Within HSE06 hybrid DFT, Sc₃InO₆ (R3) is found to have a computed electronic band gap of 5.66 eV.
ScGaO₃ (C2/m) was studied in DD-r2SCANH with spin-orbit coupling, where its computed electronic band gap equals 6.57 eV.
Within r2SCAN meta-GGA, ZrNb5C6 (C2/m) is found to have a computed electronic band gap of 0.00 eV.
Within HSE06 hybrid DFT, Ba₄Bi₂O (I4mm) is found to have a computed electronic band gap of 1.07 eV.
LiGe₃SbTe₅ (Cm) (NM calculation) was studied in r2SCAN+rVV10, where its computed electronic band gap equals 0.00 eV.
In₃AsTe₃ (Cm) was studied in HSEsol, where its computed electronic band gap equals 0.43 eV.
Within r2SCAN meta-GGA, ZrRu3O8 (Immm) is found to have a computed electronic band gap of 0.00 eV.
delafossite copper gallium oxide was studied in HSE06 hybrid DFT, where its computed electronic band gap equals 2.43 eV. When it is measured, the band gap is 2.55 eV (powder, optical absorption).
LiSrAs (Pnma) was studied in an optimally tuned hybrid with spin-orbit coupling, where its computed electronic band gap equals 1.95 eV.
Within r2SCAN+rVV10, InSnTe₂ (R3̄m) is found to have a computed electronic band gap of 0.00 eV.
hafnium oxide (P4₂/nmc) was studied in DD-r2SCANH with spin-orbit coupling, where its computed electronic band gap equals 7.15 eV. When HfO2 (phase not stated) is measured, the band gap is 5.8 eV (approximate).
Within HSE06 hybrid DFT, Zn₄CoFe₄Rh₃O₁₆ (C2/m) is found to have a computed electronic band gap of 2.45 eV.
KLa12Ag3Ge4S28 (P3) was studied in r2SCANh, where its computed electronic band gap equals 2.70 eV.
MgTeO₄ (P2₁/c) was studied in r2SCANh, where its computed electronic band gap equals 3.23 eV.
Within r2SCAN+U, Ca₂TaMoO₆ (P2₁/m) is found to have a computed electronic band gap of 2.34 eV.
Within r2SCAN meta-GGA, Sb8Te3 (R-3m) is found to have a computed electronic band gap of 0.00 eV.
Ba₄Nb₁₄O₂₃ (Cmmm) was studied in HSE06 hybrid DFT, where its computed electronic band gap equals 0.00 eV.
Y2Tc3Si4 (P21/c) was studied in r2SCAN meta-GGA, where its computed electronic band gap equals 0.00 eV.
Al₂Sn₂O₇ (C2/c) was studied in DD-r2SCANH with spin-orbit coupling, where its computed electronic band gap equals 5.62 eV.
Within an optimally tuned hybrid with spin-orbit coupling, KNa₂CuO₂ (I4mm) is found to have a computed electronic band gap of 4.43 eV.
Within DFT (PBEsol), Y₃In (P6₃/mmc) is found to have a computed electronic band gap of 0.00 eV.
Zr3SnO8 (P-43m) was studied in DD-RSH-CAM with spin-orbit coupling, where its computed electronic band gap equals 6.69 eV.
Within r2SCAN meta-GGA, Sr₂ScMoO₆ (P2₁/c) is found to have a computed electronic band gap of 0.00 eV.
Within HSE06 hybrid DFT, AgMg₂InS₄ (Cmmm) is found to have a computed electronic band gap of 0.73 eV.